Compound & Space group & Case & Theory & Remark & Result & experiment \\
\hline
Al13Cr4Si4 & F-43m & compare: mixture & LDA & - & V_LDA 14.74 Å3/atom; E_form calculated within the LDA -0.207 eV atom⁻¹; maximum local magnetic moment (LDA) 0.00 μB & - \\
C2HfTi & R-3m & compare: mixture & LDA & - & V_LDA 10.83 Å3/atom; E_form calculated within the LDA -0.929 eV atom⁻¹ & - \\
LiPt7 & Fm-3m & compare: mixture & LDA & - & V_LDA 14.27 Å3/atom; E_form calculated within the LDA -0.260 eV atom⁻¹ & volume = 14.41 Å³/atom (diffraction) \\
Al2Co3Si & P4/mmm & compare: elements & LDA & - & V_LDA 10.65 Å3/atom; E_form calculated within the LDA -0.679 eV atom⁻¹; maximum local magnetic moment (LDA) 0.31 μB & - \\
GeLaMgSi & I41/amd & compare: mixture & LDA & - & V_LDA 20.88 Å3/atom; E_form calculated within the LDA -0.673 eV atom⁻¹ & - \\
calcite LuBO3 & R-3c & compare: structure & LDA & - & V_LDA 10.83 Å3/atom; E_form calculated within the LDA -3.375 eV atom⁻¹ & volume = 11.31 Å³/atom (diffraction) \\
CGe7O32Sr16 & P1 & compare: mixture & LDA & - & V_LDA 13.83 Å3/atom; E_form calculated within the LDA -2.815 eV atom⁻¹ & - \\
cubic Laves phase LaRu2 & - & compare: mixture & LDA & - & V_LDA 17.88 Å3/atom; E_form calculated within the LDA -0.058 eV atom⁻¹; maximum local magnetic moment (LDA) 0.00 μB & volume = 19.49 Å³/atom (diffraction) \\
AsRh2Sn & P21/c & compare: mixture & LDA & - & V_LDA 16.21 Å3/atom; E_form calculated within the LDA -0.575 eV atom⁻¹ & - \\
Ba3Ga3N5 & C2/c & compare: mixture & LDA & - & V_LDA 16.50 Å3/atom; E_form calculated within the LDA -0.802 eV atom⁻¹ & volume = 17.38 Å³/atom (293 K, diffraction) \\
AuSi & Cmcm & compare: mixture & LDA & - & V_LDA 20.81 Å3/atom; E_form calculated within the LDA -0.041 eV atom⁻¹ & - \\
Pr2CoAl4Si2 & I4/mmm & compare: mixture & LDA & 4f levels left out & V_LDA 18.36 Å3/atom; E_form calculated within the LDA -0.628 eV atom⁻¹ & - \\
Ti2NbGe2 & P4/mbm & compare: mixture & LDA & - & V_LDA 15.38 Å3/atom; E_form calculated within the LDA -0.704 eV atom⁻¹ & - \\
HfCuSi2 & P4/nmm & compare: mixture & LDA & - & V_LDA 14.42 Å3/atom; E_form calculated within the LDA -0.557 eV atom⁻¹ & - \\
Nb12Sn3Ti & Pmmm & compare: mixture & LDA & - & V_LDA 17.59 Å3/atom; E_form calculated within the LDA -0.176 eV atom⁻¹ & - \\
AuLi2Sb & F-43m & compare: elements & LDA & - & V_LDA 16.62 Å3/atom; E_form calculated within the LDA -0.587 eV atom⁻¹ & volume = 16.71 Å³/atom (diffraction) \\